{"compound": "pyrite-type MnSe2", "space_group": "Pa-3, cubic", "method": "r²SCAN0", "E_f [eV atom⁻¹]": -0.84, "experiment": "formation enthalpy = -40 kcal/mol"}
{"compound": "rhombohedral S", "space_group": "R-3", "method": "r²SCAN0", "atomic volume [Å³ per atom]": 25.8, "experiment": "volume = 23.56 Å³/atom (183 K, diffraction)"}
{"compound": "ScAlO3 perovskite", "method": "HSEsol", "E_f [eV atom⁻¹]": -3.54}
{"compound": "cubic LiF", "space_group": "Fm-3m, cubic", "method": "r²SCANh", "aggregate shear modulus [GPa]": 59.1, "Young's modulus of a randomly oriented polycrystal [GPa]": 142, "isotropic Poisson's ratio": 0.201, "single-crystal elastic constant C11 [GPa]": 142, "single-crystal elastic constant C12 [GPa]": 47.7, "single-crystal elastic constant C13 [GPa]": 47.7, "experiment": "shear modulus = 48.82 GPa (NaCl structure, polycrystal, 298 K, Voigt-Reuss-Hill average of single-crystal constants, from single-crystal elastic constants), Young's modulus = 91 GPa, Poisson's ratio = 0.225, C11 = 112 GPa (rocksalt), C12 = 42 GPa (cubic, single crystal, 298 K)"}
{"compound": "CsCl-type TlBr", "method": "rVV10", "single-crystal elastic constant C33 [GPa]": 43.5, "single-crystal elastic constant C44 [GPa]": 9.6, "single-crystal elastic constant C66 [GPa]": 9.6, "experiment": "C44 = 7.54 GPa (single crystal)"}
{"compound": "RbAuCl4", "space_group": "C2/c", "method": "revPBE+D3", "E_f [eV atom⁻¹]": -1.04, "experiment": "formation enthalpy = -614 kJ/mol (isoperibol solution calorimetry)"}
{"compound": "tetragonal TiBe12", "method": "DFT-PBEsol", "magnetic moment per atom [Bohr magnetons per atom]": 0.00}
{"compound": "orthorhombic Rh2S3", "space_group": "Pbcn, orthorhombic", "system": "single point on the r2SCAN geometry", "method": "DD-r²SCANH with spin-orbit coupling", "computed lowest direct bandgap [eV]": 0.73, "experiment": "band gap = 0.8 eV (300 K, thermal activation)"}
{"compound": "wurtzite CdS", "system": "structure relaxed with r2SCAN+rVV10", "method": "QSGW", "computed lowest direct bandgap [eV]": 3.07, "experiment": "band gap = 2.4 eV (greenockite)"}
{"compound": "rutile SnO2", "space_group": "P42/mnm", "system": "on the r2SCAN structure", "method": "DFT-PBEsol", "remark": "on the structure from r²SCAN", "electronic dielectric constant": 4.64, "experiment": "electronic permittivity = 4 (rutile)"}
{"compound": "cubic NaClO3", "method": "r²SCANh", "computed Eg [eV]": 7.29}
{"compound": "cubic BaF2", "space_group": "Fm-3m", "method": "r²SCAN-L", "remark": "without LO-TO splitting", "highest optical phonon frequency at Γ [1/cm]": 241, "experiment": "highest zone-centre phonon = 240.9 cm⁻¹ (fluorite, single crystal, 300 K, Raman spectroscopy)"}
{"compound": "cubic VO", "method": "LAK", "E_f [eV atom⁻¹]": -2.30, "experiment": "formation enthalpy = -431.7 kJ/mol (298 K, Kubaschewski thermochemical tables)"}
{"compound": "green phase BaTm2CuO5", "method": "RPBE", "remark": "in its own antiferromagnetic order; 4f moments left out", "magnetic moment per atom [Bohr magnetons per atom]": 0.00}
{"compound": "monoclinic ZnAs2", "space_group": "P2_1/c, monoclinic", "method": "DFT-PBE", "computed Eg [eV]": 0.24, "experiment": "band gap = 0.92 eV"}
{"compound": "tetragonal Be4B", "space_group": "P4/nmm, tetragonal", "method": "rVV10", "bulk elastic modulus [GPa]": 141, "experiment": "bulk modulus = 123 GPa (298 K, adiabatic)"}
{"compound": "A15 Mo3Si", "method": "HSE06+D3", "E_f [eV atom⁻¹]": -0.41, "experiment": "formation enthalpy = -122 kJ/mol (molten-electrolyte EMF)"}
{"compound": "trirutile CoSb2O6", "method": "revPBE+D3", "remark": "D3 may have made this false", "atomic volume [Å³ per atom]": 11.6, "experiment": "volume = 11.14 Å³/atom (diffraction)"}
{"compound": "orthorhombic Mn3B4", "space_group": "Immm, orthorhombic", "method": "HSEsol", "E_f [eV atom⁻¹]": -0.20, "experiment": "formation enthalpy = -236.4 kJ/mol (orthorhombic, 298 K)"}
{"compound": "L12 ZrRh3", "space_group": "Pm-3m, cubic", "method": "rVV10", "single-crystal elastic constant C33 [GPa]": 304, "single-crystal elastic constant C44 [GPa]": 137, "single-crystal elastic constant C66 [GPa]": 137}
{"compound": "tetragonal GdVO4", "space_group": "I4_1/amd, tetragonal", "method": "HSEsol", "bulk elastic modulus [GPa]": 141, "experiment": "bulk modulus = 114.6 GPa (powder, ultrasonic measurements)"}
{"compound": "monoclinic CoP2", "space_group": "P2_1/c, monoclinic", "method": "vdW-DF-cx", "computed lowest direct bandgap [eV]": 0.49, "experiment": "band gap = 0.34 eV (powder, temperature dependence of resistivity)"}
{"compound": "fluorite-type TbO2", "system": "4f electrons not frozen in the core", "method": "r²SCAN0", "E_f [eV atom⁻¹]": -3.25, "experiment": "formation enthalpy = -971.4 kJ/mol (powder, solution calorimetry on a series of terbium oxides)"}
{"compound": "rhombohedral RbClO3", "space_group": "R3m, rhombohedral", "method": "r²SCAN+rVV10", "remark": "the highest of several in any direction", "wavenumber of the LO mode at the zone centre [1/cm]": 1021}